Q: What does MACE-MPA-0+D3(BJ) (machine-learned potential) give for Lu2BiSbO6 (space group R3)?
A: The volume is 15.5 Å³/atom.

Q: What does LDA give for Zn3CdO4 (space group Pmmm)?
A: The volume is 10.1 Å³/atom.

Q: What does r2SCAN give for orthorhombic TaW2Mo (space group Immm) (at p = 4 GPa)?
A: The volume is 16.0 Å³/atom.

Task: estimate the r2SCAN+rVV10 result for ZrHfSe2Te2 (space group P2/m) (remark: without LO-TO splitting).
Answer: top optical phonon 229 cm-1

Q: What does HSE06+D3(BJ) give for monoclinic La3H2FCl6 (space group Cm)?
A: The computed band gap is 5.58 eV.

Q: What does r2SCAN+D3(BJ) give for tolovkite (IrSbS) (remark: without LO-TO splitting)?
A: The top optical phonon is 364 cm-1.

Q: What does PET-OMAD-S (machine-learned potential) give for tetragonal Ta3ZrW2 (space group P4/mmm) (+2% axial strain in the [001] direction)?
A: The volume is 17.7 Å³/atom.

Task: estimate the PBEsol result for orthorhombic NbWAl (space group Cmcm).
Answer: lowest optical phonon at the zone centre (negative if imaginary) 63.80 cm⁻¹, electron-phonon coupling constant λ 0.282 and electrons' mean free path at 300 K 10.80 nm

Task: estimate the r2SCAN result for cubic BaPbMo2O6 (space group Fm-3m).
Answer: density of states within about 0.4 eV of the Fermi level 0.402 states/eV per atom and highest zone-centre vibration of the computed cell 622.1 cm⁻¹

Q: What does CHGNet 0.3.0+D3(BJ) (machine-learned potential) give for delta-GaSe (space group P63mc) (+1% uniaxial strain along [11-20]) (remark: without LO-TO splitting)?
A: The top optical phonon is 218 cm-1.
In the lab, unstrained GaSe (ε, P-6m2) shows a highest zone-centre phonon of 308 cm⁻¹ (298 K, A1' mode, Raman).

Task: estimate the PET-OMAD-S+D3(BJ) (machine-learned potential) result for HgHCl (space group P1).
Answer: shear modulus (Hill average) 6.08 GPa, Young's modulus (Hill average) 15.35 GPa, Poisson's ratio (Hill average) 0.262, longitudinal speed of sound in a polycrystal 1.720 km/s, transverse speed of sound in a polycrystal 0.977 km/s and elastic Debye temperature 118.0 K

Task: estimate the r2SCAN+rVV10 result for orthorhombic Co4AlInGaGe (space group Pmm2).
Answer: density of states within about 0.4 eV of the Fermi level 0.416 states/eV per atom, spin polarisation near the Fermi level 11.79 % and largest spin moment on one atom 0.852 μB

Task: estimate the PBEsol result for tetragonal Zr2FeZn (space group P4/mmm).
Answer: elastic constant C12 92.95 GPa, elastic constant C13 107.6 GPa, elastic constant C33 168.7 GPa, elastic constant C44 24.06 GPa, largest spin moment on one atom 0.844 μB and Poisson's ratio (Hill average) 0.373

Q: What does r2SCAN give for CrB-type YSi?
A: The volume is 21.7 Å³/atom.

Q: What does r2SCANh give for monoclinic Al3PAsSb (space group Cm)?
A: The computed band gap is 1.45 eV.

Q: What does r2SCAN+rVV10 give for hexagonal SiC (space group P-6m2)?
A: The volume is 14.0 Å³/atom.
Experimentally, SiC (R3m) has a volume of 10.33 Å³/atom (diffraction).

Task: estimate the WC result for trigonal Cs3F2Cl (space group P-3m1).
Answer: shear modulus (Hill average) 10.07 GPa, Young's modulus (Hill average) 26.29 GPa, elastic constant C11 33.59 GPa, elastic constant C12 15.87 GPa and elastic constant C13 17.64 GPa

Q: What does r2SCAN give for orthorhombic Sr2HfS4 (space group Pbam) (+0.5% axial strain in the [010] direction)?
A: The lattice constant a is 7.324 Å, the lattice constant b is 12.00 Å, the lattice constant c is 3.987 Å, the density is 4.567 g/cm³, the mean distance to the nearest neighbour is 2.660 Å and the shortest distance from S to its first shell of neighbours is 2.508 Å.

Task: estimate the PBEsol result for rhombohedral Ta2W4Ti (space group R-3m).
Answer: lowest optical phonon at the zone centre (negative if imaginary) 122.6 cm⁻¹, resistivity from phonons at 300 K (in the basal plane) 12.91 μΩ cm, resistivity from phonons at 300 K (along c) 13.12 μΩ cm, electron-phonon coupling constant λ 0.505 and electrons' mean free path at 300 K 5.942 nm

Task: estimate the M06-SX result for trigonal Mg3ZnS3Se (space group P3m1).
Answer: computed smallest direct gap 3.512 eV

Task: estimate the rSCAN result for trigonal InGa2AsSb2 (space group P3m1) (-3% isotropic strain within the (10-10) plane).
Answer: density of states within about 0.2 eV of the Fermi level 0.042 states/eV per atom

Task: estimate the r2SCAN result for rhombohedral Mg3Zn2S3Se2 (space group R3m) (lattice fixed to that of Cd3Zn2S3Se2).
Answer: lowest optical phonon at the zone centre (negative if imaginary) 37.31 cm⁻¹, mean electronic relative permittivity 4.696, long-wavelength refractive index (mean over directions) 2.167 and birefringence (extraordinary less ordinary index) -0.069

Q: What does SevenNet-0 (machine-learned potential) give for Lu2Mn3NiGe4 (space group C222)?
A: The transverse speed of sound in a polycrystal is 1.843 km/s and the elastic Debye temperature is 244.5 K.

Task: estimate the SOGGA result for tetragonal ZrMo (space group P4/nmm).
Answer: density of states within about 0.2 eV of the Fermi level 0.989 states/eV per atom

Q: What does PBEsol give for orthorhombic ZrAl2Si (space group Cmcm)?
A: The computed band gap is 0.00 eV.

Task: estimate the PBEsol result for Ca2Zn3Si (space group R-3m).
Answer: energy of formation -0.31 eV/atom

Task: estimate the HSEsol result for L12 CrPd3 (space group Pm-3m) (remark: not the ground state).
Answer: volume 14.4 Å³/atom

Task: estimate the PBEsol result for double perovskite Ca2LaTaO6.
Answer: energy of formation -3.18 eV/atom

Task: estimate the PET-OMat-S (machine-learned potential) result for L12 ScRh3.
Answer: energy of formation -0.60 eV/atom
As measured, it has a formation enthalpy of -206.8 kJ/mol (powder, direct synthesis calorimetry).

Task: estimate the BEEF-vdW result for tetragonal CaLaPrZn (space group I4/mmm).
Answer: volume 33.9 Å³/atom

Q: What does r2SCAN give for CaMgZn2Al (space group I-4m2) (-0.75% biaxial strain in the (001) plane) (remark: without LO-TO splitting)?
A: The top optical phonon is 278 cm-1.

Q: What does r2SCAN give for monoclinic CsNaO2Cl (space group Cm)?
A: The density is 3.255 g/cm³, the mean distance to the nearest neighbour is 2.206 Å, the lattice constant a is 7.021 Å, the lattice constant b is 4.334 Å, the lattice constant c is 7.767 Å and the β of the conventional cell is 105.3 °.